First-principles data

| crystal | space group | case | functional | mean atomic volume [Å^3/atom] | measured |
|---|---|---|---|---|---|
| SbBrCl4 | Pmmn | - | r²SCAN+D4 | 32.4 | - |
| KCu3I4 | I222 | - | r²SCAN+rVV10 | 31.6 | - |
| Tm5Al2Ge | Fmmm | - | r2SCAN meta-GGA | 24.2 | - |
| Gd2Ni | Pnma | - | GGA-PBE | 24.1 | - |
| CoSc7I12 | R-3 | - | r²SCAN+U | 33.7 | - |
| Hf2SeS3 | P3m1 | - | DFT-LDA | 21.4 | - |
| SnSO4 | P2_1/m | - | r²SCAN+rVV10 | 14.5 | SnSO4 (Pnma): volume 13.87 Å³/atom (diffraction) |
| Gd2SiO4Te | Pbcm | - | r2SCAN meta-GGA | 15.2 | volume 15.05 Å³/atom (153 K, diffraction) |
| K2(NH3)H2 | P3m1 | - | GGA-PBE | 15.9 | - |
| Rh2O3(II)-type Ga2O3 | - | non-spin-polarized | r²SCAN+U | 9.4 | Ga2O3 (C2/m): volume 10.44 Å³/atom (273 K, diffraction) |
| Tl3ScF6 | P2_1/c | - | r2SCAN meta-GGA | 19.1 | - |
| TlAgCd2Se4 | I-42m | - | r²SCAN+rVV10 | 28.6 | - |